Computed values

PBEsol gives B3N2As (P3m1) (in the B3N2P lattice) a density of electronic states g(E) within roughly 0.2 eV on either side of the Fermi level of 0.095 states/eV per atom.
LDA predicts that C54 titanium digermanide has a density of electronic states g(E) within roughly 0.2 eV on either side of the Fermi level of 0.350 states/eV per atom.
PBEsol predicts that LiCu2N2 (I4/mmm) has a density of electronic states g(E) within roughly 0.2 eV on either side of the Fermi level of 0.215 states/eV per atom.
r²SCAN+rVV10 gives η-AuSn4 (Ccce) ([100] axis strained uniaxially by +3%) a density of electronic states g(E) within roughly 0.2 eV on either side of the Fermi level of 0.428 states/eV per atom.
HSE06 predicts that Pt2Rh (P-3m1) has a density of electronic states g(E) within roughly 0.2 eV on either side of the Fermi level of 1.319 states/eV per atom and an average electron speed at the Fermi level of 4.488 10⁵ m/s.
SCAN gives Ni2PdIn (P4/mmm) (in the Ni2AuIn lattice) a density of electronic states g(E) within roughly 0.2 eV on either side of the Fermi level of 0.688 states/eV per atom, a spin polarization around the Fermi energy of -57.42 % and a maximum spin magnetic moment on a single atom of 0.451 μB.
HSE06 gives WC-type molybdenum monophosphide (-2% isotropic strain within the (11-20) plane) a density of electronic states g(E) within roughly 0.2 eV on either side of the Fermi level of 0.294 states/eV per atom, an average electron speed at the Fermi level of 7.750 10⁵ m/s, an energy relative to the unstrained structure of 19.49 meV atom⁻¹ and a mean in-plane normal stress in the tension-positive convention of -11.17 GPa.
HISS predicts that Mg5Au3 (Cmmm) has a density of electronic states g(E) within roughly 0.2 eV on either side of the Fermi level of 0.264 states/eV per atom.
PBEsol gives Sc2SiTe (R-3m) (-1% isotropic strain within the (10-10) plane) a density of electronic states g(E) within roughly 0.2 eV on either side of the Fermi level of 0.221 states/eV per atom, an average electron speed at the Fermi level of 5.758 10⁵ m/s, an energy relative to the unstrained structure of 1.765 meV atom⁻¹ and a mean in-plane normal stress in the tension-positive convention of -1.284 GPa.
LDA gives YMoGa (P4/nmm) a density of electronic states g(E) within roughly 0.2 eV on either side of the Fermi level of 1.089 states/eV per atom and a maximum spin magnetic moment on a single atom of 0.000 μB.
HSE06 gives Sn3Ge4C (P3m1) (at 1.5 GPa) a density of electronic states g(E) within roughly 0.2 eV on either side of the Fermi level of 0.084 states/eV per atom.
r2SCAN predicts that Ti2CoAl3 (P4/mmm) has a density of electronic states g(E) within roughly 0.2 eV on either side of the Fermi level of 0.719 states/eV per atom.
r2SCAN predicts that RhNi3 (I4/mmm) (on the lattice of CoNi3) has a density of electronic states g(E) within roughly 0.2 eV on either side of the Fermi level of 0.976 states/eV per atom, an average electron speed at the Fermi level of 3.186 10⁵ m/s, a spin polarization around the Fermi energy of -60.43 % and a maximum spin magnetic moment on a single atom of 0.815 μB.
MGGAC gives Au3Ag2 (C2/m) (-1.2% biaxial strain in the (001) plane) a density of electronic states g(E) within roughly 0.2 eV on either side of the Fermi level of 0.251 states/eV per atom.
r2SCAN gives TiNi2In (Fm-3m) a density of electronic states g(E) within roughly 0.2 eV on either side of the Fermi level of 0.829 states/eV per atom and an average electron speed at the Fermi level of 3.111 10⁵ m/s.
PBEsol predicts that D019 Mg3Y has a density of electronic states g(E) within roughly 0.2 eV on either side of the Fermi level of 0.856 states/eV per atom.
r2SCAN gives W (Im-3m) (+1% uniaxial strain along [111]) a density of electronic states g(E) within roughly 0.2 eV on either side of the Fermi level of 0.400 states/eV per atom, an average electron speed at the Fermi level of 8.557 10⁵ m/s, a ħω_p (directional average) of 7.486 eV, a Drude ħω_p (ab-plane component) of 7.506 eV, a Drude ħω_p (c-axis component) of 7.447 eV and a mean ρ0 × λ over crystal directions of 8.957 10⁻¹⁶ Ω m². Experiment gives W (Im-3m) a product of resistivity and mean free path of 10.1 10⁻¹⁶ Ω m² (film, by Fuchs' model, Fuchs-Sondheimer fit of resistivity against thickness). Experiment gives unstrained W (Im-3m) a plasma energy of 7 eV (infrared surface-wave interferometry) and a plasma energy of 6.2 eV (295 K, Drude fit).
PBEsol predicts that YSc2Ni3 (P4/mmm) (in the YSc2Pd3 lattice) has a density of electronic states g(E) within roughly 0.2 eV on either side of the Fermi level of 0.750 states/eV per atom, a ħω_p (directional average) of 5.150 eV, a Drude ħω_p (ab-plane component) of 5.264 eV, a Drude ħω_p (c-axis component) of 4.916 eV, a mean ρ0 × λ over crystal directions of 9.345 10⁻¹⁶ Ω m² and a (ρλ)_ab of 9.261 10⁻¹⁶ Ω m².
SOGGA gives Ta2CdCl6 (C2/m) (in the V2CdCl6 lattice) a density of electronic states g(E) within roughly 0.2 eV on either side of the Fermi level of 0.340 states/eV per atom.
PBEsol predicts that TaSiC2 (P63mc) has a density of electronic states g(E) within roughly 0.2 eV on either side of the Fermi level of 0.357 states/eV per atom, a Hill-averaged shear modulus GH of 96.68 GPa, a Hill Young's modulus EH of 251.4 GPa, a stiffness matrix element C11 of 392.4 GPa, a stiffness matrix element C12 of 118.8 GPa and a stiffness matrix element C13 of 112.9 GPa.
r2SCAN predicts that TaNbMo8 (Cmmm) (+1% isotropic strain within the (001) plane) (remark: doubtful) has a density of electronic states g(E) within roughly 0.2 eV on either side of the Fermi level of 0.457 states/eV per atom.
r2SCAN predicts that TaNbSn (I4mm) has a density of electronic states g(E) within roughly 0.2 eV on either side of the Fermi level of 0.414 states/eV per atom, an average electron speed at the Fermi level of 4.931 10⁵ m/s, a ħω_p (directional average) of 4.082 eV, a Drude ħω_p (ab-plane component) of 3.905 eV, a Drude ħω_p (c-axis component) of 4.415 eV and a mean ρ0 × λ over crystal directions of 17.93 10⁻¹⁶ Ω m².
r²SCAN+D3(BJ) gives Sc4RhIn (P4/mmm) (on the lattice of Hf4RhIn) a density of electronic states g(E) within roughly 0.2 eV on either side of the Fermi level of 0.470 states/eV per atom, a spin polarization around the Fermi energy of 11.02 % and a maximum spin magnetic moment on a single atom of 0.562 μB.
PBEsol gives Ru5Ni (P-6m2) a density of electronic states g(E) within roughly 0.2 eV on either side of the Fermi level of 0.960 states/eV per atom.
AM05 gives YMgAl (Imma) (on the lattice of CaMgAl) a density of electronic states g(E) within roughly 0.2 eV on either side of the Fermi level of 0.887 states/eV per atom.
PBEsol predicts that Ta2Ir (I4/mmm) has a density of electronic states g(E) within roughly 0.2 eV on either side of the Fermi level of 0.816 states/eV per atom, an average electron speed at the Fermi level of 5.301 10⁵ m/s, a ħω_p (directional average) of 6.742 eV, a Drude ħω_p (ab-plane component) of 6.957 eV, a Drude ħω_p (c-axis component) of 6.290 eV and a mean ρ0 × λ over crystal directions of 7.135 10⁻¹⁶ Ω m².
vdW-DF-cx predicts that Nb4C3N (P4/mmm) has a density of electronic states g(E) within roughly 0.2 eV on either side of the Fermi level of 0.402 states/eV per atom.
WC gives HfTa2W3 (Amm2) a density of electronic states g(E) within roughly 0.2 eV on either side of the Fermi level of 0.897 states/eV per atom.
WC predicts that ScPt (Cmcm) has a density of electronic states g(E) within roughly 0.2 eV on either side of the Fermi level of 0.752 states/eV per atom and an average electron speed at the Fermi level of 3.934 10⁵ m/s.
LDA gives NbNiGe (F-43m) a density of electronic states g(E) within roughly 0.2 eV on either side of the Fermi level of 0.956 states/eV per atom and an average electron speed at the Fermi level of 3.021 10⁵ m/s.
r²SCAN+rVV10 predicts that HfNbSe2Te2 (P-3m1) has a density of electronic states g(E) within roughly 0.2 eV on either side of the Fermi level of 0.543 states/eV per atom.
OFR2 predicts that ZrNbCN (Pmma) has a density of electronic states g(E) within roughly 0.2 eV on either side of the Fermi level of 0.235 states/eV per atom.